Computed values

MACE-MPA-0+D3(BJ) (machine-learned potential) gives ordered In0.75Ga0.25Se (P3m1) a bulk modulus B0 of 31 GPa.

GGA-PBE gives Ga2AlPAs2 (Imm2) an atomic volume of 22.7 Å3/atom.

In the lab, Rh2P (Fm-3m) shows a volume of 13.90 Å³/atom (diffraction). GGA-PBEsol gives antifluorite dirhodium phosphide an atomic volume of 13.7 Å3/atom.

PBE+D3(BJ) gives the tin zinc oxide SnZnO2 (P4mm) (remark: doubtful) a direction-averaged hole mass mh (harmonic mean) of 1.014 m₀.

PBE0@PBE gives ordered Zn0.25Cd0.75S (Cm) a calculated Eg^dir of 3.013 eV.

optB88-vdW predicts that Ta2Nb2CN3 (I4/mmm) (at 10 GPa) has a density of states within about 0.2 eV of the Fermi energy of 0.451 states/eV per atom.

r²SCAN gives HgSO4 (F-43m) (remark: doubtful) a direction-averaged hole mass mh (harmonic mean) of 6.948 m₀.

LDA gives InGa2AlAs4 (Cm) a formation enthalpy of -0.31 eV per atom.

GGA-PBEsol predicts that CaF2-type nickel disilicide (+3.6% shear strain between [001] and [110]) has a density of states within about 0.2 eV of the Fermi energy of 0.301 states/eV per atom, a Fermi velocity averaged over the Fermi surface of 6.395 10⁵ m/s, an E_strained − E_unstrained of 3.931 meV/atom and a stress in shear of 2.801 GPa.

LDA (VWN) predicts that the hafnium platinum silicide HfPt3Si4 (Pm) has a density of states within about 0.2 eV of the Fermi energy of 0.491 states/eV per atom.

r²SCAN gives the lead strontium hafnium oxide PbSrHf2O6 (Pmm2) (remark: doubtful: it includes the strain energy of another functional's geometry) a relative energy E_rel (reference: P4/mmm structure) of -16.61 meV/atom.

r²SCAN+rVV10 gives the rubidium palladium nickel sulfide Rb4Pd3Ni3S8 (C2) (+2% biaxial strain in the (001) plane) an E_strained − E_unstrained of 2.645 meV/atom and an average in-plane stress (tensile positive) of 0.908 GPa.

PBE+D3(BJ) predicts that Al3B5N8 (Imm2) has a maximum distance from Al to its first-shell neighbors of 1.763 Å.

Experimentally, unstrained In2S3 (R-3c) has a volume of 21.83 Å³/atom (diffraction). LDA predicts that In2S3 (indium sulfide) (R-3m) (-0.75% biaxial strain in the (0001) plane) has an atomic volume of 21.1 Å3/atom.

MACE-MPA-0 (machine-learned potential) gives the tin zinc sulfide Sn4ZnS5 (I4/mmm) a formation enthalpy of -0.43 eV per atom.

LDA predicts that ordered Ta0.75Nb0.25C (C2/m) (+2% biaxial strain in the (001) plane) has an atomic volume of 11.1 Å3/atom.